First-principles data

When a sheet of BiSb3Te4Se2 is calculated with HSE06@PBE, the calculated E_g is 1.28 eV.
We ran DFT (LDA) on the (110) CsCl-type cobalt monosilicide surface (11.7 Å film) and found that its magnetization M is 0.13 Bohr magnetons per atom.
When α-gallium sesquioxide (R-3c) is calculated with SevenNet-l3i5+D3(BJ) (machine-learned potential), the volume is 9.9 Å^3/atom. Experiment gives Ga2O3 (C2/m) a volume of 10.44 Å³/atom (273 K, diffraction).
We ran DFT-PBE on the (010) face of lutetium yttrium nitride Lu2YN3 (Immm) (9.6 Å film) and found that its surface formation energy is 1.08 J m⁻².
We ran HSE06@PBE on a two-dimensional crystal of tetragonal bismuth(III) oxybromide (P4/nmm) (1 layer) and found that its conduction band minimum below the vacuum level is 4.52 eV.
When the (11-20) face of ZnSiN2 (zinc silicon nitride) (P3m1) (6.1 Å film) is calculated with DFT-r2SCAN, the surface formation energy is 1.22 J m⁻².
When cadmium incorporated on the indium sublattice in CuAu-ordered InGaSb2 (12.5% Cd) is calculated with DFT-PBE, the calculated energy gap between occupied and unoccupied states is 0.000 eV.
When a thin (010)-oriented layer of Au-Cu-Sn compound AuCuSn2 (about 11 Å thick ({0001} on the underlying hexagonal axes), with Si for the outermost Sn) is calculated with DFT-r2SCAN, the work function Φ is 4.80 eV.
We ran DFT (LDA) on the (100) Ge1 Si1 W1 surface (I4mm) (4.9 Å film) (remark: doubtful: it includes the strain energy of another functional's geometry) and found that its surface formation energy is 2.45 J m⁻².
We ran DFT (LDA) on a two-dimensional crystal of orthorhombic silicon monophosphide (Cmc2_1) (2 layers) and found that its valence band maximum below the vacuum level is 5.68 eV.
We ran rSCAN on Al1 Ga1 Mg2 O8 Sc2 (Pm) (remark: doubtful) and found that its orientationally averaged effective hole mass (harmonic average) is 2.165 m_0.
We ran DFT (LDA) on Si substituting for As (site 2 of 4) in In6AlAs4Sb3 (Imm2) (25% Si) and found that its calculated energy gap between occupied and unoccupied states is 0.000 eV.
We ran DFT (LDA) on the (010) surface of TiSi (Cmmm) (10.2 Å film) and found that its average nearest-neighbor distance is 2.601 angstrom, its slab thickness d between the centres of the outermost atoms is 8.222 angstrom and its shortest interatomic distance is 2.600 angstrom.
We ran DFT-PBEsol on the aluminum gallium nitride AlGa3N4 (Pm-3m) and found that its volume is 9.1 Å^3/atom.
When the molybdenum tungsten telluride MoWTe4 (C2/m) is calculated with r2SCAN+rVV10 (remark: doubtful), the orientationally averaged effective hole mass (harmonic average) is 1.337 m_0.
When a two-dimensional crystal of thallium oxide Tl4O3 (P2_1/m) (2 layers) is calculated with rev-vdW-DF2, the valence band maximum below the vacuum level is 4.73 eV.